Computed values

Q: What does r2SCAN give for cubic Al₃Fe₂Si (space group Fd3̄m, cubic)?
A: The relative volume increase due to zero-point motion is 0.73 % of volume, the volume V at T = 300 K is 13.03 Å³ per atom, the mass density at 300 K is 4.69 g/cm3, the static bulk modulus B_0 is 135 GPa, the bulk modulus at 0 K is 130 GPa and the bulk modulus at 300 K is 127 GPa.

Q: What does r2SCAN give for hcp ruthenium metal?
A: The relative volume increase due to zero-point motion is 0.29 % of volume, the volume V at T = 300 K is 13.58 Å³ per atom, the mass density at 300 K is 12.36 g/cm3, the static bulk modulus B_0 is 337 GPa, the bulk modulus at 0 K is 333 GPa and the bulk modulus at 300 K is 328 GPa.
When Ru (P63/mmc) is measured, the volume is 13.57 Å³/atom (diffraction), the density is 12.41 g/cm³ (hcp, 298 K, uncertain) and the bulk modulus is 320.8 GPa (300 K).

Q: What does r2SCAN give for fcc nickel?
A: The relative volume increase due to zero-point motion is 0.55 % of volume, the volume V at T = 300 K is 10.64 Å³ per atom, the mass density at 300 K is 9.16 g/cm3, the static bulk modulus B_0 is 218 GPa, the bulk modulus at 0 K is 213 GPa and the bulk modulus at 300 K is 208 GPa.
When it is measured, the volume is 10.94 Å³/atom (diffraction), the density is 8.8 g/cm³ (fcc, 293 K) and the bulk modulus is 177 GPa (polycrystal, 293 K, soft).